Compound; Symmetry; System; Functional; Remark; Result; measured
As4S4SeTe; Imm2, #44; -; PBEsol+D3; doubtful: it relaxed to a cell whose proportions differ from the given one's by over 8%; ΔE_f 0.0 eV/atom; -
AlN; -; (11-20)-oriented film, approx. thickness 8 Å, In instead of the outermost Al; vdW-DF-cx; -; valence band maximum below the vacuum level 4.9 eV; -
geikielite (MgO3Ti); -; N-on-O substitution, 16.7% N doping; DFT (LDA); -; "net magnetic moment of the simulation cell (spin only) 1 Bohr magnetons; largest local spin magnetic moment μ_spin 0.526 Bohr magnetons"; -
Ta; Im-3m; (110) surface, 18.6 Å film; DFT-PBEsol; -; average DOS within approximately ±0.2 eV of the Fermi level 1.300 states/eV per atom; -
PbSe3Sn; R3m, #160; -; vdW-DF-cx; -; average DOS within approximately ±0.2 eV of the Fermi level 0.277 states/eV per atom; -
In4AlGaN6; Cm; -; optB86b-vdW; -; computed band gap E_g 0.3 eV; -
L10 CoPt; P4/mmm; (110) surface, 9.5 Å film; DFT-PBE; -; "average DOS within approximately ±0.2 eV of the Fermi level 1.409 states/eV per atom; spin polarization P close to the Fermi level -69.39 %; largest local spin magnetic moment μ_spin 2.074 Bohr magnetons"; -
cubic O7P2Zr; Pa-3, #205; Cl-on-O substitution (next to 2 P), site fraction 1/28; DFT-PBE; -; "unit cell dimension a 8.547 angstrom; mean distance between the dopant and its 2 nearest neighbours 2.214 angstrom; volumetric strain based on volume per atom 0.786 %"; -
CsK2Nb4O12Rb; I4/mmm, #139; -; DFT-r2SCAN; doubtful; average electron effective mass 0.42 m_e; -
HgP4; P21/c; neutral P vacancy (next to 2 P), 40-atom cell; r2SCAN+D3(BJ)-ATM; -; "computed max. energy gap near E_F 0.385 eV; computed E_gap (HOMO-LUMO) 0.000 eV"; -
HgMg6Sn; P4/mmm, #123; As-on-Sn substitution, site fraction 1/4; DFT-PBE; -; average DOS within approximately ±0.4 eV of the Fermi level 0.371 states/eV per atom; -
face-centered cubic Mg; -; neutral interstitial O, 27-site supercell; DFT-PBEsol; -; maximum host-atom displacement 0.057 angstrom; -
GaAl3Sb4; R3m; Zn substituting for Al (site 1 of 3), 16.7% Zn; DFT-PBEsol; -; "unit cell dimension a 4.335 angstrom; unit-cell parameter c 42.61 angstrom; mean distance between the dopant and its 4 nearest neighbours 2.630 angstrom; volumetric strain based on volume per atom -0.906 %"; -
Ge7Si4Sn; P3m1, #156; neutral Si-on-Ge antisite defect (site 4 of 7), 48-site supercell, all Δμ = 0 relative to the elemental phases; DFT-PBEsol; -; E_form 0.0 eV; -
monoclinic Li2MnO3; -; neutral missing O atom (site 2 of 2), 36-site supercell; DFT-PBEsol; -; "average outward movement of the atoms coordinating the defect site 0.106 angstrom; maximum host-atom displacement 0.192 angstrom"; -
Cs3O8ScV2; P-3m1, #164; neutral missing Cs atom (12-fold site), 28-site supercell; DFT-PBE; -; "average outward movement of the atoms coordinating the defect site 0.124 angstrom; maximum host-atom displacement 0.371 angstrom"; -
monoclinic InSe; C2/m; sheet, 1 layer; HSE06@PBE; -; computed band gap E_g 2.3 eV; InSe (rhombohedral gamma, R3m): band gap = 1.34 eV (few layers, 12 nm, photoluminescence)
Ga4Al2P3Sb3; Cm; -; DFT (LDA); doubtful: the gap is so narrow that the bands may be inverted; direction-averaged hole mass m_h (harmonic mean) 0.149 m_e; -
PtS2Se2Sn; P3m1, #156; neutral interstitial O, 24-site supercell; vdW-DF-cx; -; "computed max. energy gap near E_F 0.367 eV; computed E_gap (HOMO-LUMO) 0.367 eV"; -
Hf2S3SeSi4Zr2; I4mm, #107; -; PET-OMAD-S (machine-learned potential); -; "transverse acoustic velocity v_T in polycrystalline form 3.482 km/s; Debye temperature from elastic wave velocities 449.3 K"; -
galena (PbS); Fm-3m; neutral Pb vacancy, 32-atom cell, Pb-rich; BLYP; doubtful: it includes the strain energy of another functional's geometry; E_form 1.7 eV; -
NbSSe3W; P3m1, #156; As-on-Se substitution (site 3 of 6), 16.7% As doping; optB88-vdW; -; average DOS within approximately ±0.4 eV of the Fermi level 0.599 states/eV per atom; -
PtTe; R-3m, #166; -; PET-OMat-S (machine-learned potential); doubtful: it includes the strain energy of another functional's geometry; ΔE_f -0.3 eV/atom; -
D03-ordered AlFe3; -; neutral missing Fe atom (next to 8 Fe), 32-site supercell; DFT-PBE; -; "average outward movement of the atoms coordinating the defect site -0.131 angstrom; maximum host-atom displacement 0.131 angstrom"; -